First-principles data

rock-salt InN in Fm-3m / LDA / atomic volume: 12.4 Å³ per atom [measured: InN (P63mc): volume = 15.39 Å³/atom (diffraction)]
NbAl2 in Fm-3m / AM05 / density of states within about 0.2 eV of the Fermi energy: 1.081 states/eV per atom / Fermi velocity averaged over the Fermi surface: 3.839 10⁵ m/s
Cr1 Se2 in P6_3/mmc, +2% biaxial strain in the (0001) plane / PBE0 / calculated direct gap E_g,dir: 1.770 eV [measured: Cr1 Se2 (1H (trigonal prismatic) monolayer, P63/mmc): band gap = 0.75 eV (monolayer, film, nanostructure, scanning tunneling spectroscopy)]
YZr2Ni3Al3 in Imm2 / LDA / calculated energy band gap: 0.00 eV
Ag2 Au1 Ir1 Lu4 in R-3m, -2.4% uniaxial strain along [0001] / revPBE / density of states within about 0.2 eV of the Fermi energy: 0.594 states/eV per atom / elastic strain energy: 5.265 meV/atom / tension-positive uniaxial stress: -3.509 GPa
Cd1 Hg1 S1 Te1 in R3m, +1.5% shear strain between [1-100] and [0001] / Stillinger-Weber (force field) / elastic strain energy: 0.401 meV/atom / shear stress τ: 0.294 GPa
Ge3 Si5 Ti8 in Cm / MACE-MPA-0 (machine-learned potential) / lowest Γ-point phonon frequency excluding acoustic modes (imaginary reported as negative): -107.0 cm⁻¹
As1 Ba1 Cd2 P1 in P4mm / r²SCAN / formation energy per atom: -0.64 eV/atom
MgZnSn2O6 in R3 / r²SCAN / effective mass of electrons: 0.27 m_e
Ge3Si5 in Cm / PET-OMat-S (machine-learned potential) / lowest Γ-point phonon frequency excluding acoustic modes (imaginary reported as negative): 78.09 cm⁻¹
As3 In5 P2 in Imm2 / PET-MAD-S 1.6 (machine-learned potential) / lowest Γ-point phonon frequency excluding acoustic modes (imaginary reported as negative): 45.27 cm⁻¹
Ge2 Pb1 Si1 in P3m1, -2.25% uniaxial strain along [0001], other dimensions held / r2SCAN+rVV10 / calculated energy band gap: 0.00 eV